{"formula": "monoclinic ordered Sn0.25Ge0.75O2", "sg": "P2, No. 3", "case": "+2% uniaxial deformation along [001], cell otherwise fixed", "xc": "HSE06@PBE", "theoretical smallest direct gap [eV]": 3.033}
{"formula": "SnTiS4", "case": "two-dimensional crystal, in-plane strain: +1.5%, biaxial", "xc": "DFT-PBE", "theoretical smallest direct gap [eV]": 0.694}
{"formula": "Sn3Ge2SiN8", "sg": "Pm", "case": "-1.5% uniaxial strain along [100]", "xc": "HSE06@PBE", "theoretical smallest direct gap [eV]": 2.048}
{"formula": "stannite copper zinc germanium selenide", "case": "ε_biax = +2% in the (001) plane", "measured": "unstrained Cu2ZnGeSe4 (I-4): band gap 1.38 eV (powder, diffuse reflectance)", "xc": "LAK", "theoretical smallest direct gap [eV]": 0.302}